crystal, symmetry, system, theory, remark, result, lab value
Pd2AuIn, P4/mmm, -, PET-OMat-S (machine-learned potential), -, E_f -0.44 eV atom⁻¹, -
WTa₂, "I4/mmm, No. 139", -, hybrid DFT (HSE06), -, electronic density of states near the Fermi level (within about 0.2 eV) 0.715 states/eV per atom; average v_F 6.658 10⁵ m/s, -
AuAgBr6, R-3, -, hybrid DFT (HSE06), -, average volume per atom 29.7 Å³ per atom, -
CaMgO2, Pmmn, +1.6% biaxial strain in the (001) plane, DD-RSH-CAM, -, calculated minimum direct energy gap 7.342 eV, -
Ag₃Pd₅, "Cmmm, No. 65", +1.6% uniaxial strain along [010], AM05, -, electronic density of states near the Fermi level (within about 0.2 eV) 0.818 states/eV per atom; strain energy per atom 1.028 meV atom⁻¹; uniaxial stress (tension positive) 1.536 GPa, -
Cu₃GaY₂O₆, "C2/m, No. 12", -, MACE-MPA-0 (machine-learned potential), -, average volume per atom 14.3 Å³ per atom, -
Ag3PS4, Pmn21, -0.5% biaxial strain in the (100) plane, optB88-vdW, -, calculated band gap 1.06 eV, "unstrained Ag3PS4 (Pmn21): band gap = 2.43 eV (powder, diffuse reflectance)"
ordered RbCd₀.₅Zn₀.₅F₃, "Fm3̄m, No. 225", -, DFT-PBEsol, -, effective mass of electrons 0.42 m_0, -
In₂AgZr, "P4/mmm, No. 123", -, WC, -, electronic density of states near the Fermi level (within about 0.2 eV) 0.386 states/eV per atom; average v_F 5.786 10⁵ m/s, -
ordered W₀.₇₅Mo₀.₂₅N, "P3m1, No. 156", -, MGGAC, -, calculated band gap 0.00 eV, -
AuNi₅, "P4/mmm, No. 123", -, DFT-PBEsol, -, electronic density of states near the Fermi level (within about 0.2 eV) 1.580 states/eV per atom; spin polarisation near the Fermi level -76.95 %; isotropic shear modulus μ (Hill approximation) 77.98 GPa; isotropic Young's modulus in the Voigt–Reuss–Hill (VRH) scheme 208.5 GPa; C11 331.9 GPa; C12 141.5 GPa, -
K2ZrWO6, Fm-3m, -, MS-B86bl, -, average volume per atom 13.4 Å³ per atom, -
SiO2, Ibam, -, DFT (r2SCAN), without LO-TO splitting, highest phonon wavenumber at q = 0 (without LO–TO splitting) 1230 cm-1, "SiO2 (rutile (stishovite), P42/mnm): highest zone-centre phonon = 967 cm⁻¹ (Raman scattering)"
Cs₂GeCl₂I₂, "I4/mmm, No. 139", -, DFT-PBEsol, doubtful, "orientationally averaged electronic relative permittivity ε_r,∞ 4.965; long-wavelength refractive index n_∞ averaged over polarisation directions 2.228", -
CoFe₂, "I4/mmm, No. 139", at 8 GPa, MEAM (force field), without LO-TO splitting, highest phonon wavenumber at q = 0 (without LO–TO splitting) 307 cm-1, -
Ta₄GeC₂P, "P6̄m2, No. 187", -, r²SCAN-L, -, electronic density of states near the Fermi level (within about 0.2 eV) 0.259 states/eV per atom, -
In4GaBAs6, C222, -, DFT-PBEsol, -, θ_D^el 272.4 K, -
MgZnTh2N4, Pmm2, -, hybrid DFT (HSE06), -, "E_mix (ref. MgThN₂ and ZnThN₂, both Pmmn) -8.590 meV atom⁻¹", -
AlZnRhIr, "F4̄3m, No. 216", "-2.4% biaxial strain in the (110) plane, other dimensions held", HSEsol+SOC, -, calculated band gap 0.00 eV, -
InTl₂LuCl₆, "R3, No. 146", -, mBEEF, -, hole effective mass m_h* harmonically averaged over directions 1.100 m_0, -
Lu₂TeSeH₂, "P6̄m2, No. 187", 1 + 1 superlattice, DFT (r2SCAN), -, D_calc 9.160 g/cm3; mean distance to the closest neighbouring atom 2.461 Å; cell length a 3.822 Å; c-axis lattice parameter 8.004 Å; average bond length from Te to its 12 closest atoms 3.042 Å; average bond length from Se to its 12 closest atoms 2.917 Å, -
CaCsAs, "P4/nmm, No. 129", -, DFT-PBEsol, -, isotropic shear modulus μ (Hill approximation) 11.48 GPa; isotropic Young's modulus in the Voigt–Reuss–Hill (VRH) scheme 29.32 GPa; C11 45.40 GPa; C12 7.25 GPa; C13 14.47 GPa, -
SnNI, "P4/nmm, No. 129", -, optB88-vdW, without LO-TO splitting, highest phonon wavenumber at q = 0 (without LO–TO splitting) 576 cm-1, -
Ca2Zn2O2SeTe, P3m1, -, hybrid DFT (HSE06), -, calculated minimum direct energy gap 1.850 eV, -
NaNCO, "R3m, No. 160", at 7.5 GPa, DFT (LDA), -, average volume per atom 11.0 Å³ per atom, NaNCO (R3m) at ambient pressure: volume = 13.93 Å³/atom (diffraction)
AlRhRu₄, "P6̄m2, No. 187", -, DFT (r2SCAN), -, average volume per atom 13.6 Å³ per atom, -
ZnCaSSe, "P4̄m2, No. 115", -, DFT (r2SCAN), -, D_calc 3.382 g/cm3; mean distance to the closest neighbouring atom 2.510 Å; cell length a 4.150 Å; c-axis lattice parameter 12.35 Å; avg. NN distance at the Ca site (4 neighbors) 2.743 Å, -
BaCa3Se4, P4/mmm, at 2 GPa, DD-RSH-CAM, -, calculated minimum direct energy gap 3.368 eV, -
CdAsS₂Br, "C2/m, No. 12", -, DFT-PBEsol, -, calculated minimum direct energy gap 1.163 eV, -
Zn₂Hg₃CdS₆, "P3m1, No. 156", -, PET-MAD-S 1.6 (machine-learned potential), without LO-TO splitting, highest phonon wavenumber at q = 0 (without LO–TO splitting) 328 cm-1, -
InCd₂LiTeSe₃, "Cm, No. 8", -, DFT-PBEsol, -, bulk modulus 38 GPa, -
CuBeF₄, "P2₁/c, No. 14", -, DFT (r2SCAN), -, ω_max(Γ) of the simulation cell 706.4 cm-1; largest on-site spin moment 0.795 Bohr magnetons, -